Task: estimate the HISS+SOC result for CaLaAgTe3 [P21/m].
Answer: calculated direct band gap 1.425 eV and directionally averaged hole effective mass (harmonic mean) 0.379 m0

Q: What does LDA give for ZrTl₂Br₆(110) surface [No. 12] (11.9 Å film) (remark: doubtful: the cells may differ in a second way, such as a distortion that only some of them made, so their differences needn't come from the stated change)?
A: The calculated direct band gap is 2.478 eV.

Task: estimate the HISS+SOC result for AuCuCs₂Br₆ [No. 139].
Answer: calculated direct band gap 1.854 eV

Q: What does HISS give for SnZnBa₂(010) surface [No. 11] (12.0 Å film)?
A: The calculated direct band gap is 0.307 eV.

Q: What does HSE06 give for the (010) surface of YWN3 [C2/m] (7.1 Å film)?
A: The calculated direct band gap is 1.924 eV.

Task: estimate the PBEsol+D3(BJ) result for alpha-Mg₂C₃(100) surface (10.5 Å film).
Answer: calculated direct band gap 1.419 eV

Task: estimate the PBEsol result for LaBrI₂(110) surface [No. 11] (11.6 Å film).
Answer: calculated direct band gap 2.384 eV

Task: estimate the LDA result for a sheet of MgSn3O4 [C2/m] (1 layer).
Answer: calculated direct band gap 2.321 eV

Task: estimate the HSE06 result for GaBi₃O₆ [No. 14].
Answer: calculated direct band gap 3.093 eV

Q: What does HISS give for a 2D sheet of ordered InTe₀.₅Se₀.₅ [No. 8] (4 layers)?
A: The calculated direct band gap is 2.032 eV and the directionally averaged hole effective mass (harmonic mean) is 1.654 m0.

Task: estimate the HSE06 result for AlLiSe₂(110) surface [No. 122] (10.3 Å film).
Answer: calculated direct band gap 3.661 eV
Measurements on bulk AlLiSe2 (Pna21) find a band gap of 3.6 eV (powder, optical band gap).

Task: estimate the HISS+SOC result for HgAg₂GeS₃Se(010) surface [No. 8] (4.0 Å film).
Answer: calculated direct band gap 3.316 eV